## Co1 Mn2 O3 [Immm], under biaxial strain of -0.8% in the (001) plane
PBEsol results
atomic volume: 9.6 Å³/atom

## spinel zinc rhodate, under biaxial strain of +2% in the (001) plane
CHGNet 0.3.0 (machine-learned potential) results
atomic volume: 11.7 Å³/atom
observed: unstrained ZnRh2O4 (Fd-3m): volume = 11.12 Å³/atom (diffraction)

## ordered In0.75Al0.25As [Cm], ε_[100] = +2%, uniaxial
PET-MAD-S 1.6+D3(BJ) (machine-learned potential) results
atomic volume: 26.8 Å³/atom

## Fe2 O6 Pb1 Ti1 [R3]
PBEsol results
atomic volume: 11.3 Å³/atom

## ordered ZrI1.5Br1.5 [Pm], at 1.5 GPa
LDA results
atomic volume: 30.0 Å³/atom

## As1 Si1 Ta1 [P4/nmm], under biaxial strain of -0.5% in the (001) plane
PBEsol results
atomic volume: 15.8 Å³/atom
observed: unstrained As1 Si1 Ta1 (P4/nmm): volume = 16.03 Å³/atom (diffraction)

## Al10 Ti1 W1 [P312], ε_[0001] = -1%, uniaxial
EAM (force field) results
atomic volume: 16.9 Å³/atom

## C1 Ca2 La1 P1 [P4mm], at 4 GPa
PBEsol results
atomic volume: 21.8 Å³/atom

## Ni4 Si3 Ti1 [R3]
r2SCAN results
atomic volume: 11.7 Å³/atom

## dicopper telluride (Cu2Te) [Imm2]
PBE results
atomic volume: 21.5 Å³/atom

## β-trisilicon tetranitride, at 9 GPa
CHGNet 0.3.0 (machine-learned potential) results
atomic volume: 10.2 Å³/atom
observed: Si3N4 (P63/m) at ambient pressure: volume = 10.39 Å³/atom (200 K, diffraction)

## ordered Hf0.75Zr0.25O2 [P1], under biaxial strain of +0.75% in the (001) plane
r2SCAN results
atomic volume: 11.2 Å³/atom